DFT results

Crystal, Space group, Case, Theory, Remark, Result, observed
SnSi₁₁, "R3, rhombohedral", -, LDA, -, lattice parameter a 6.687 Å; length of lattice vector c 19.16 Å, -
Sn₂Se₃S, -, free-standing 2D crystal, PBE, -, electron affinity χ 5.4 eV, -
Pb₆S₅Se, "P3̄m1, trigonal", "(101̄0) face, 7.3 Å slab", HSE06@PBE, -, IP 5.5 eV, -
Ba2SrSn3O9, P-3m1, -, MACE-MPA-0 (machine-learned potential), -, volume per atom 14 Å3/atom, -
B2 NiAl, Pm-3m, "(110) surface, 12.1 Å film", PBEsol, -, work function 4.9 eV, "work function = 4.8 eV (single crystal, (110) face)"
InSb, "P4/mmm, tetragonal", -, PET-OMAD-S (machine-learned potential), -, B0 50 GPa, "InSb (zincblende, F-43m): bulk modulus = 45.6 GPa (ultrasonic)"
ZnCd3Te4, P-43m, -, PBE, -, volume per atom 34 Å3/atom, -
RbCu₄S₃, "P4/mmm, tetragonal", "Se_S (8-fold site), 1 of 12 replaced", PBEsol, -, energy of substitution 0.2 eV, -
L12 Cu₃Au, -, "(111) face, 4.4 Å slab", PBE, -, E_surf 1.1 J/m2, -
D023 ZrAl3, I4/mmm, "(100) surface, 4.0 Å film", LDA, -, N(E) within ~0.2 eV of EF 0.655 states/eV per atom, -
FeCoB₂, "Pmn2₁, orthorhombic", "(100) face, 4.5 Å slab", WC, -, N(E) within ~0.2 eV of EF 0.652 states/eV per atom; spin polarisation in the vicinity of the Fermi level -30.80 %; largest on-site spin moment 2.070 μ_B, -
SnGe, "P6₃mc, hexagonal", "Ga_Sn, 1 of 18 replaced", LDA, doubtful: it includes the strain energy of another functional's geometry, energy of substitution -0.1 eV, -
Sn₃Ge₂SiN₈, "Imm2, orthorhombic", -, HSE06, -, calculated largest energy gap near the Fermi level 2.183 eV; calculated ε(lowest unoccupied) − ε(highest occupied) 2.183 eV, -
AlIn₂B₃N₆, "P31m, trigonal", -, PET-MAD-S 1.6 (machine-learned potential), -, volume per atom 10 Å3/atom, -
TiNb₃Al₂C₂, "P3m1, trigonal", "B_C (next to 3 Nb and 3 Ti), 1 of 8 replaced", r2SCAN, -, N(E) within ~0.4 eV of EF 0.334 states/eV per atom, -
YLuSc₂O₆, "R3, rhombohedral", -, PBEsol, -, B0 137 GPa, -
Hf7ZrCN7, P1, -, r2SCAN, -, N(E) within ~0.4 eV of EF 0.220 states/eV per atom, -
Ti, "Fm3̄m, cubic", -, WC, -, N(E) within ~0.4 eV of EF 1.633 states/eV per atom, -
SnGeS₄, "P3m1, trigonal", "Ga_Sn, 1 of 4 replaced", LDA, doubtful: it includes the strain energy of another functional's geometry, energy of substitution 0.2 eV, -
HfZrSe₄, "I4̄m2, tetragonal", "(100) face, 10.5 Å slab", HSE06, -, electron affinity χ 5.1 eV, -
B1 ScN, -, "(001) face, 15.8 Å slab", PBE, -, work function 3.6 eV, -
Mo₃ReS₈, "Imm2, orthorhombic", "neutral V_Mo (site 1 of 2), vs. pure elements, 24 atoms/cell", optB88-vdW, doubtful: it includes the strain energy of another functional's geometry, E_f 5.8 eV, -
Ca₂P, "R3̄m, rhombohedral", "O_P, 25% O doping, -1% biaxial strain in the (0001) plane", PBE+D3(BJ), -, N(E) within ~0.4 eV of EF 0.476 states/eV per atom, -
W₂Mo₂S₇Te, "P3m1, trigonal", "P_S (site 1 of 7), 1 of 21 replaced", PET-OMat-S+D3(BJ) (machine-learned potential), -, energy of substitution 1.5 eV, -
Si₃Ge₃N₈, "Pm, monoclinic", "neutral V_N (site 7 of 8), 28 atoms per supercell", PBE, doubtful, net μ_spin per cell 0.333 μ_B; largest on-site spin moment 0.032 μ_B, -
In₃PAsSb, "Cm, monoclinic", "(010) face, 6.5 Å slab", PW91, doubtful: it includes the strain energy of another functional's geometry, E_surf 0.5 J/m2, -
CdI2-type PdTe₂, -, -, rev-vdW-DF2, doubtful, average Fermi velocity 6.021 10⁵ m/s, -
Ti5NbRu6, I4/mmm, "Hf substituting for Ti (site 3 of 3), 20% Hf", r2SCAN, -, N(E) within ~0.4 eV of EF 0.453 states/eV per atom, -
Ni₂Pt₆GeSi₃, "Pm, monoclinic", -, PET-OMat-S (machine-learned potential), doubtful: the cell and its end members may not have kept one structure, ΔE_mix vs. Pm Ni₈GeSi₃ and Pm Pt₈GeSi₃ 15.19 meV/atom, -
Ba₄HfZrSn₂O₁₂, "I4/mmm, tetragonal", -, PBE, -, volume per atom 15 Å3/atom, -
Sr₂N, "R3̄m, rhombohedral", "(112̄0) face, 5.7 Å slab", r2SCAN+D3(BJ), doubtful: it includes the strain energy of another functional's geometry, E_surf 0.8 J/m2, -
Fe₂PtPd, "Pmmm, orthorhombic", "(110) face, 4.3 Å slab", PBE, -, N(E) within ~0.2 eV of EF 0.915 states/eV per atom; largest on-site spin moment 3.002 μ_B, -